Simulation summary

- L12 Ni3Fe (Pm-3m), (111) surface, 4.1 Å film: vdW-DF-C09 work function Φ 5.00 eV
- trigonal HfSTe (P3m1), sheet, 1 layer: PBE+D3(BJ) (remark: doubtful) work function Φ 4.70 eV
- (1 1 0) rock-salt indium monoselenide surface, 8.4 Å film: PW91 work function Φ 4.31 eV [observed: InSe (R3m): work function 4.5 eV ((001) face, XPS secondary-electron cutoff)]
- SrMn2P2 (P-3m1), (11-20) surface, 7.5 Å film: r²SCAN (remark: doubtful) work function Φ 3.13 eV
- MoS<sub>2</sub> (molybdenum disulphide), Sb substituting for Mo in a sheet, 1 in 12: r²SCAN+D3(BJ)-ATM work function Φ 5.77 eV
- (10-10) C14 Laves phase CrBe<sub>2</sub> surface, 7.3 Å film: GGA-PBE (remark: doubtful) work function Φ 4.64 eV
- MnAu2Al (Fm-3m), (110) surface, 6.8 Å film: RPBE work function Φ 4.37 eV
- orthorhombic HfGe<sub>2</sub> (hafnium digermanide) (Cmcm), (0 0 1) surface plane, 3.7 Å film: GGA-PBE work function Φ 4.14 eV
- (0 1 0) orthorhombic indium monosulfide surface, 10.7 Å film: LDA work function Φ 4.50 eV
- (1 1 1) L12 Ni<sub>3</sub>Mn surface (Pm-3m), 8.1 Å film: GGA-PBEsol work function Φ 4.97 eV
- rhombohedral Sr<sub>2</sub>N (strontium subnitride) (R-3m), (11-20) surface plane, 5.7 Å film: GGA-PBEsol work function Φ 2.32 eV
- (0001) C40 chromium disilicide surface (P6<sub>2</sub>22), 8.4 Å film: r²SCAN work function Φ 4.19 eV [observed: CrSi2 (P6222): work function 3.9 eV (approximate mid-value of reported values)]
- (0 0 1) monoclinic Bi<sub>4</sub>Ni<sub>3</sub> surface (C2/m), 16.6 Å film: GGA-PBE work function Φ 4.11 eV
- (0001) rhombohedral antimony surface (R-3m), 7.4 Å film: PW91+SOC (remark: doubtful) work function Φ 4.36 eV [observed: Sb (R-3m): work function 4.7 eV]
- (1 0 0) monoclinic Mo<sub>5</sub>W<sub>2</sub> surface (C2/m), 4.7 Å film: GGA-PBEsol work function Φ 4.13 eV
- hexagonal Mo<sub>2</sub>N (dimolybdenum nitride) (P6<sub>3</sub>/mmc), (10-10) surface plane, 9.9 Å film: GGA-PBE work function Φ 4.64 eV [observed: Mo2N (phase not stated): work function 5.33 eV]